Calculated properties

Task: estimate the r²SCAN result for omega-phase Ti (+3% (10-10) biaxial strain, out-of-plane dimension fixed).
Answer: computed band gap 0.0 eV
Measurements on unstrained Ti (P63/mmc) find a band gap of 0 eV (a metal, no gap).

Task: estimate the HSE result for monoclinic Sn2Ge5Si (space group Pm) (+4.5% [100] uniaxial strain) (remark: doubtful: the step to a band edge, which was taken from another method's bands, may not hold here).
Answer: computed band gap 0.2 eV

Q: What does PBE+D3(BJ) give for chalcopyrite BeSiN2 (space group I-42d) (+1.2% [001] uniaxial strain)?
A: The computed band gap is 3.6 eV.

Task: estimate the WC result for tetragonal LaCo2Ge2 (space group I4/mmm).
Answer: computed band gap 0.0 eV

Task: estimate the WC result for orthorhombic PtNiSi2 (space group Pmc21) (+2% [010] uniaxial strain).
Answer: computed band gap 0.0 eV

Q: What does PBE0@PBE give for cubic SnSi3C4 (space group P-43m) (+1% [111] uniaxial strain) (remark: doubtful: the k-points may have missed a band edge, or a crossing of bands)?
A: The computed band gap is 3.1 eV.

Task: estimate the GGA-PBE result for orthorhombic Ca2Cd2SbAsI2 (space group Fmm2) (sheared by +2.4% between the [001] and [100] axes).
Answer: computed band gap 1.1 eV

Q: What does GGA-PBEsol give for a sheet of InS (on the lattice of InSe)?
A: The computed band gap is 1.2 eV.

Task: estimate the LAK result for rhombohedral Hf4ZrCN4 (space group R3m) (+2.4% [1-100] uniaxial strain).
Answer: computed band gap 0.0 eV

Q: What does PBE+SOC give for monoclinic Pb6SSe5 (space group C2/m) (at p = 2 GPa) (remark: doubtful: the gap is so narrow that the bands may be crossed or inverted)?
A: The computed band gap is 0.0 eV.

Q: What does revTPSS give for monoclinic In3Au5O4 (space group C2/m)?
A: The computed band gap is 0.0 eV.

Q: What does HSE06@PBE give for a sheet of HfSSe (+1.6% biaxial strain in its plane)?
A: The computed band gap is 1.8 eV.